First-principles data

formula, space group, case, theory, remark, calculated minimum vertical band gap [eV], experimental value
Si8CGe7, C2, -, GLLB-SC, -, 0.763, -
CdI2, -, "sheet, +1.5% biaxial strain in its plane", HSE06@PBE, -, 3.631, -
hafnium zirconium oxide (HfZrO4), R-3m, -, GGA-PBE, -, 3.643, -
GaAl3N4, Pm, +2.4% uniaxial strain along [100], WC, -, 3.407, "Al0.75Ga0.25N (alloy, wurtzite, P63mc): band gap 5.25 eV (film, 300 K, deep-UV photoluminescence)"
silver bismuth oxide (AgBiO2), C2/m, -, HSE06@PBE, -, 3.013, -
Al2SeS, Pmn2_1, uniaxial strain ∥ [001]: -0.5%, GGA-PBE, -, 1.764, -
scandium indium gallium oxide (ScIn2GaO6), R3, uniaxial strain ∥ [11-20]: -1.6%, HSE, -, 4.424, -
CdSn5O6, Cmm2, -, HSE, "doubtful: the step to a band edge, which was taken from another method's bands, may not hold here", 1.237, -
Ca2Mg4AsBi3, Cm, "+2.4% uniaxial strain along [001], other dimensions held", HSE06@PBE, -, 0.862, -
InS, Pnnm, -, r²SCAN, -, 2.129, "smallest direct gap 2.45 eV (single crystal, 290 K, electroreflectance)"
WSTe, P6_3mc, -, HSEsol, -, 2.044, -
aluminum sulfide (Al2S3), Cc, -, PBE+D3(BJ), -, 2.945, "Al2S3 (α, P61): band gap 4.1 eV (300 K)"
Na4BrCl3, Pm-3m, "(001) biaxial strain, ε = +3%", HSE06@PBE, -, 5.941, -
cubic CsPbBr3, Pm-3m, at 1.5 GPa, HSE06+D3(BJ), -, 1.763, -
SnS, -, "sheet, on the lattice of SnSe", HSE06@PBE, -, 1.911, -
GaAlPAs, P3m1, "(0001) biaxial strain, ε = -1%", LDA, -, 1.310, -